DFT results

ilmenite-type MgO$_{3}$Sn (space group No. 148), -1.5% biaxial strain in the (0001) plane | SevenNet-0+D3(BJ) (machine-learned potential) | atomic volume: 11.3 A^3/atom
ordered Sn$_{0.5}$Ge$_{0.5}$O$_{2}$ (space group No. 14), +1.6% biaxial strain in the (001) plane | rigid-ion Morse (force field) | atomic volume: 10.2 A^3/atom
rock-salt SrO (space group Fm-3m), at 10 GPa | PBE+D3 (remark: doubtful) | atomic volume: 15.6 A^3/atom [experimental value: SrO (Fm-3m) at ambient pressure: volume = 17.19 Å³/atom (298 K, diffraction)]
CoGePt$_{3}$Si$_{3}$ (space group No. 6), -2% biaxial strain in the (010) plane | SevenNet-0 (machine-learned potential) | atomic volume: 14.7 A^3/atom
barium zirconium lead oxide (Ba$_{2}$ZrPbO$_{6}$) (space group No. 123), +3% biaxial strain in the (001) plane | PET-OMAD-S+D3(BJ) (machine-learned potential) | atomic volume: 15.6 A^3/atom
Heusler Ni2MnSn (space group Fm-3m) | DFT (LDA) | atomic volume: 12.8 A^3/atom [experimental value: volume = 13.85 Å³/atom (diffraction)]
strontium magnesium phosphide (SrMg$_{2}$P$_{2}$) (space group No. 164) | PET-MAD-S 1.6 (machine-learned potential) | atomic volume: 23.2 A^3/atom
ordered Sn$_{0.25}$Ge$_{0.75}$S$_{0.25}$Se$_{0.75}$ (space group No. 6) | rev-vdW-DF2 | atomic volume: 23.8 A^3/atom
ordered In$_{0.625}$Ga$_{0.375}$S (space group No. 5) | AM05 | atomic volume: 23.8 A^3/atom
CGeSi$_{2}$ (space group No. 186), +4.5% biaxial strain in the (0001) plane | GFN1-xTB (tight binding) | atomic volume: 17.8 A^3/atom
B1 AsTb, -0.5% uniaxial strain along [110] | DFT-r2SCAN (remark: doubtful: the cell isn't fully relaxed) | atomic volume: 24.7 A^3/atom [experimental value: unstrained AsTb (Fm-3m): volume = 24.69 Å³/atom (diffraction)]
AlF3 (space group Pm-3m), -2% biaxial strain in the (001) plane | DFT-r2SCAN | atomic volume: 11.2 A^3/atom [experimental value: unstrained AlF3 (R-3c): volume = 10.92 Å³/atom (diffraction)]